DFT results

* L12 Au$_{3}$Cu, (001) biaxial strain, ε = +1%: PBEsol+D3(BJ) volume 15.5 Å³ per atom [expt.: unstrained Au3Cu (Pm-3m): volume 15.76 Å³/atom (diffraction)]
* rhombohedral ordered Mg$_{0.5}$Hg$_{0.5}$S [R3m]: PBE hole mass (harmonic mean over directions) 0.288 m_e, shear modulus (Hill average) 17.32 GPa, Young's modulus (Hill average) 46.83 GPa, elastic constant C11 82.88 GPa, elastic constant C12 42.19 GPa
* B2 AuMg [Pm-3m], +3.6% uniaxial strain along [001], other dimensions held: PBE calculated band gap 0.00 eV
* trigonal ordered Mg$_{0.5}$Cd$_{0.25}$Zn$_{0.25}$O [P3m1]: PET-MAD-S 1.6 (machine-learned potential) volume 12.8 Å³ per atom
* trigonal AuGaTe$_{2}$ [P3m1], (0001) biaxial strain, ε = -2%: LDA lattice constant a 4.304 Å, lattice constant c 7.183 Å, density 7.520 g/cm³, mean distance to the nearest neighbour 2.617 Å, shortest distance from Te to its first shell of neighbours 2.576 Å, longest distance from Te to its first shell of neighbours 2.712 Å
* LaYO3 [R-3c]: r2SCAN density 5.931 g/cm³, mean distance to the nearest neighbour 2.259 Å, lattice constant a 6.052 Å, lattice constant c 14.61 Å, mean distance from the Y site to its 6 nearest neighbours 2.246 Å
* hexagonal Tl$_{3}$ClBr$_{2}$ [P$\bar{6}$m2], (0001) plane strained biaxially by +2.4%, remaining dimensions unchanged: PBEsol calculated band gap 2.08 eV
* SiO2 [P6222]: HSE06@PBE calculated band gap 7.36 eV [expt.: SiO2 (quartz, P3121): band gap 9.0 eV (approximate)]